First-principles data

We ran r2SCAN on TiAuAl (space group P63/mmc, hexagonal) and found that its cell volume per atom is 16.4 Å³ per atom.

We ran r2SCAN+U+rVV10 on α-MoCl3 and found that its cell volume per atom is 24.4 Å³ per atom. When MoCl3 (C2/m) is measured, the volume is 22.22 Å³/atom (diffraction).

When Mg3HfAu4 (space group P4/mmm) is calculated with r2SCAN, the cell volume per atom is 18.0 Å³ per atom.

We ran r2SCAN+U on Na2PbUF8 (space group Pmmm, orthorhombic) and found that its cell volume per atom is 15.0 Å³ per atom.

When hexagonal Rb2MnF6 is calculated with r2SCAN+U, the cell volume per atom is 16.1 Å³ per atom. As measured, it has a volume of 15.67 Å³/atom (diffraction).

When Pt2ZrGe (space group Cmcm, orthorhombic) is calculated with r2SCAN, the cell volume per atom is 16.8 Å³ per atom.

We ran r2SCAN+U on SrMoSbO6 (space group P-31c) and found that its cell volume per atom is 14.4 Å³ per atom.

We ran r2SCAN on La3Ir3Si2 (space group Pnma, orthorhombic) and found that its cell volume per atom is 21.7 Å³ per atom.